Calculated properties

When RaIrF6 (space group R-3m) is calculated with r²SCAN, the V/N is 15.6 A^3/atom.

When Mg2ZrIn5 (space group I4/mmm) is calculated with r²SCAN, the V/N is 23.1 A^3/atom.

We ran r²SCAN on SrZn2AlSn (space group I4mm) and found that its V/N is 22.5 A^3/atom.

We ran r²SCAN on Ca3Ir2Al2 (space group Pbcm) and found that its V/N is 22.5 A^3/atom.

When Ag8Sb (space group I4/mmm) is calculated with r²SCAN, the V/N is 18.2 A^3/atom.

When WCrCo2 (space group P4/mmm) is calculated with r²SCAN, the V/N is 11.8 A^3/atom.

When Ba3ScBi3 (space group Cmce) is calculated with r2SCAN+rVV10, the V/N is 42.1 A^3/atom.

When YScCo2Ge2 (space group P-3m1) is calculated with r²SCAN, the V/N is 17.0 A^3/atom.

When EuBi3O4Cl4 (space group Pmm2) is calculated with r2SCAN+rVV10, the V/N is 18.4 A^3/atom.

We ran r2SCAN+U on Zn2NiTa2O8 (space group C2/c) and found that its V/N is 11.1 A^3/atom.

When ScZrPtCu (space group F-43m) is calculated with r²SCAN, the V/N is 17.7 A^3/atom.

We ran r²SCAN on CrRu5Ir6 (space group Cmmm) and found that its V/N is 13.8 A^3/atom.

When HfPt6Zn5 (space group Cmmm) is calculated with r²SCAN, the V/N is 14.8 A^3/atom.

We ran r²SCAN on Cs2RuO4 (space group Pnma) and found that its V/N is 22.6 A^3/atom.

We ran r2SCAN+rVV10 on C10H8N4O2 (space group P21/c) and found that its V/N is 9.9 A^3/atom. When it is measured, the volume is 10.57 Å³/atom (224 K, diffraction).

When CaIr3Ge2 (space group P6/mmm) is calculated with r²SCAN, the V/N is 17.2 A^3/atom.

We ran r²SCAN on La5Si2 (space group C2/c) and found that its V/N is 32.1 A^3/atom.

We ran r2SCAN+rVV10 on SrZnPBr (space group R-3m) and found that its V/N is 25.6 A^3/atom.

We ran r2SCAN+rVV10 on C18H17BrN2O2 (space group P21) and found that its V/N is 9.3 A^3/atom.

When Sr2PdRhO6 (space group C2/m) is calculated with r²SCAN, the V/N is 12.3 A^3/atom.

When HfNbMoZn (space group P4mm) is calculated with r²SCAN, the V/N is 17.2 A^3/atom.

When YSc2Au3 (space group P4/mmm) is calculated with r²SCAN, the V/N is 20.5 A^3/atom.

When AgCuVO4 (space group I-4) is calculated with r²SCAN, the V/N is 13.8 A^3/atom.

We ran r²SCAN on Sr4AgAu2 (space group Cm) and found that its V/N is 34.2 A^3/atom.